Simulation summary

According to r2SCAN, intrinsic part, bands filled at 300 K, Sc2MgIr3 in Cmmm has a r2SCAN spin Hall conductivity with spin polarization parallel to the spin current of 35 ħ/e S/cm and a spin-Hall conductivity (SHC) at the r²SCAN level of -34 ħ/e S/cm.
At the DFT (r2SCAN) level, Fe2MnSi in F-43m shows a ΔEf of -0.19 eV atom⁻¹.
As measured, Fe3Al (Fm-3m) has a density of 6750 kg/m³ (DO_3). According to DFT (r2SCAN), Fe3Al in Fm-3m has a theoretical density of 6.70 g/cm3, a decomposition energy ΔEd (compound minus competing phases) of 46 meV per atom, a cohesive energy Ec of 4.54 eV atom⁻¹ and a Fermi-level density of states of 1.13 per eV per atom.
At the DFT (r2SCAN) level, MnAu5 in Pmmn shows a theoretical density of 16.71 g/cm3, a decomposition energy ΔEd (compound minus competing phases) of 13 meV per atom, a cohesive energy Ec of 3.52 eV atom⁻¹ and a Fermi-level density of states of 0.26 per eV per atom.
At the DFT (r2SCAN) level, RaGeO3 in R-3m shows a modulus of rigidity (G) of 73 GPa and an E-modulus of 182 GPa.
At the r2SCAN+rVV10 level, HgCdSe2 in P-4m2 (remark: without spin-orbit coupling) shows a calculated band gap of 0.14 eV.
At the DFT (r2SCAN) level, MoRu2 in C2/m shows a total magnetic moment per atom of 0.00 Bohr magnetons per atom.
According to G₀W₀@r2SCAN, LiBC4N4 in P-43m has a calculated Eg,dir − Eg (G0W0, no excitonic effects) of 0.12 eV.
At the r2SCAN, with independent particles level, Ca11Cu4In9 in Cmmm shows a film extinction coefficient at 193 nm of 1.57 and an optical constant n of the film at a wavelength of 193 nm of 0.84.
According to Boltzmann transport at a constant relaxation time (r2SCAN's bands fitted to HSE06's, with spin-orbit coupling), Bi2SnTe4 in R-3m (temperature: 600, bands: hse06, doping: 20) has a thermopower at 600 K for electron doping of 10²⁰ cm⁻³ within the constant scattering time approximation of -126 uV/K, an n-type conductivity mass at 600 K and a doping level of 10²⁰ cm⁻³ of 0.31 m_0, a Fermi surface complexity factor at 600 K for an electron concentration of 10²⁰ cm⁻³ of 2.7, a peak thermoelectric power factor (PF) for electrons at 600 K with a constant relaxation time of 10 fs of 16.0 μW/(cm K²), a maximum n-type power factor along the best axis at 600 K (τ = 10 fs) of 41.3 μW/(cm K²) and an n-type power factor anisotropy at 600 K (best-axis peak over worst-axis value at the same doping) of 1.2.
At the r2SCAN+U level, Ruddlesden-Popper K3Ni2F7 shows a largest local moment of 1.73 Bohr magnetons, a magnetisation μ0M of 0.00 T and a ferromagnetic stabilization energy relative to the lowest competing magnetic order of -60 meV per magnetic atom.
As measured, BaLaCuTe3 (Pnma) has a volume of 32.60 Å³/atom (diffraction). According to DFT (r2SCAN), BaLaCuTe3 in Cmcm has an average volume per atom of 33.9 Å^3/atom.
At the HSE06 with spin-orbit coupling where it matters, at 300 K level, AgInSnSe4 in I-4 shows a HSE06 electron DOS mass of 0.18 m_0.
According to derived from AMSET without the carriers' screening of phonons (r2SCAN's bands fitted to HSE06's, with spin-orbit coupling), and from the phonons' Boltzmann equation (r2SCAN), La2ZnO4 in Pnma has a maximum n-type thermoelectric figure of merit at 900 K (κL scaled from 300 K) of 0.095.
According to DFT (r2SCAN), a (10-11) slab of Gd3WO6(BO3) in P6_3 has a surface energy γ of 1.10 J m-2.
When TaC (Fm-3m) is measured, the bulk modulus is 330 GPa. At the DFT (PBEsol) level, cubic TaC shows a bulk modulus B0 of 346 GPa.
At the DFT (r2SCAN) level, a (01-12) slab of InAl(BO3)2 in R-3 shows a surface energy γ of 1.25 J m-2.
According to DFT (r2SCAN), LiZn2GaSe4 in I-42m has a theoretical density of 4.74 g/cm3, a decomposition energy ΔEd (compound minus competing phases) of 2 meV per atom and a cohesive energy Ec of 3.14 eV atom⁻¹.
According to DFT (r2SCAN), a (110) slab of B2 PdAl has a surface energy γ of 1.33 J m-2.
According to DFT (r2SCAN), the (110) surface of Ag2ZnSiSe4 in I-4 has a surface energy γ of 0.46 J m-2.
At the DFT (r2SCAN) level, Hf2CuGa3 in Cm shows a theoretical density of 10.65 g/cm3, a decomposition energy ΔEd (compound minus competing phases) of -4 meV per atom, a cohesive energy Ec of 4.68 eV atom⁻¹ and a Fermi-level density of states of 0.33 per eV per atom.
At the DFT (r2SCAN) level, YIn3N4 in Cm shows a largest principal value of the r2SCAN BTE lattice thermal conductivity tensor at 300 K of 54.56 W m-1 K-1.
According to Boltzmann equation in r2SCAN, Gd3AlO in P4/mbm (temperature: 300) (remark: without scattering by electrons or spins; metallic, and in good metals electrons carry most of the heat; the lattice part leaves out scattering by electrons, so may be too high) has an average κL at 300 K (BTE, r2SCAN) of 4.16 W m-1 K-1, a smallest principal value of the lattice thermal conductivity tensor at 300 K calculated with the r²SCAN functional of 3.11 W m-1 K-1 and a lattice thermal conductivity anisotropy ratio κ_max/κ_min at 300 K (BTE, r2SCAN) of 1.51.
According to r2SCAN+U, FeVMoO7 in P-1 has a phonon mean free path at 50% cumulative lattice thermal conductivity at 300 K (BTE, r2SCAN+U) of 1.8 nm, a Γ_4ph/Γ_total of heat-carrying phonons at 300 K (r2SCAN+U, BTE) of 36.1 % and a r2SCAN+U isotope effect P = κ_pure/κ_nat − 1 on the lattice thermal conductivity at 300 K of 0.2 %.